| crystal | symmetry | measured | method | remark | ΔH_f [eV atom⁻¹] |
|---|---|---|---|---|---|
| Mo6N | P-31m | - | PBEsol | - | -0.01 |
| In6Te3SeS2 | No. 1 | - | PBEsol+D3 | doubtful: it includes the strain energy of another functional's geometry | -0.43 |
| BaInGe | No. 12 | - | optB86b-vdW | doubtful: it includes the strain energy of another functional's geometry | -0.58 |
| BaSr3Mg4 | No. 229 | - | PBEsol | - | -0.06 |
| Sr2Ca2MgCdAs2Sb2 | Cm | - | LDA | doubtful: it includes the strain energy of another functional's geometry | -0.99 |
| YNb2Ge2 | No. 139 | - | HSE06 | - | -0.74 |
| YCoIn5 | No. 123 | - | r2SCAN | - | -0.31 |
| AlCu3 | P4/mmm | AlCu3 (phase not stated): formation enthalpy -16.8 kcal/mol (298 K) | LDA | - | -0.20 |
| Mg2CdHgZnTe5 | No. 8 | - | rMS-RPBEl | doubtful: it includes the strain energy of another functional's geometry | -0.57 |
| Ti2NbAlC2 | P3m1 | - | r²SCAN+rVV10 | doubtful: it includes the strain energy of another functional's geometry | -0.83 |
| LuAl | Pm-3m | - | r2SCAN | - | -0.42 |
| HfTiMoCu | No. 99 | - | LDA | - | -0.15 |
| Cd2ScZn | No. 216 | - | PET-OMat-S (machine-learned potential) | - | -0.21 |
| Sr2CdH6 | Fm-3m | - | RPA@r²SCAN | - | -0.26 |
| V4NbC4 | No. 87 | - | revTPSS | doubtful: it includes the strain energy of another functional's geometry | -0.59 |
| CaZrSb2 | No. 160 | - | MACE-MPA-0 (machine-learned potential) | - | -0.77 |
| Sr2CuS3 | No. 71 | - | r2SCAN | - | -1.68 |
| PtNiSe4 | No. 10 | - | r²SCAN+D3(BJ) | - | -0.37 |
| Ti3NbAl2N2 | P3m1 | - | WC | doubtful: it includes the strain energy of another functional's geometry | -1.29 |
| Sr3WO6 | C2/m | - | r²SCAN+D3(BJ)-ATM | doubtful: it includes the strain energy of another functional's geometry | -3.01 |
| EuAgSn3 | No. 107 | - | PBEsol | - | -0.35 |
| Ta5NbN6 | No. 174 | - | N12 | - | -1.12 |
| La2Zr2O7 | C2/m | La2Zr2O7 (Fd-3m): formation enthalpy -4102 kJ/mol (powder, 298 K, high-temperature oxide melt drop solution calorimetry) | r²SCAN+rVV10 | doubtful: it includes the strain energy of another functional's geometry | -3.73 |
| Ge3S2Se4 | P3m1 | - | TPSS | doubtful: it includes the strain energy of another functional's geometry | -0.16 |
| Ga4Al3As7 | R3m | - | r2SCAN | - | -0.53 |
| Cs4TeSe | No. 123 | - | HSE06 | - | -1.16 |
| Sn2TiTe6 | No. 164 | - | r²SCAN+rVV10+SOC | - | -0.35 |
| Ba2Ca6ZnAg3 | I4mm | - | HSE06 | - | -0.14 |
| TiTaMnPt | F-43m | - | MACE-MPA-0 (machine-learned potential) | - | -0.42 |
| TaNb2Ru6Pt3 | No. 12 | - | AM05 | doubtful: it includes the strain energy of another functional's geometry | -0.39 |
| LaPdCuZn | R3m | - | MS2 | doubtful: it includes the strain energy of another functional's geometry | -0.45 |
| TiPt5P | No. 123 | - | r2SCAN | - | -0.73 |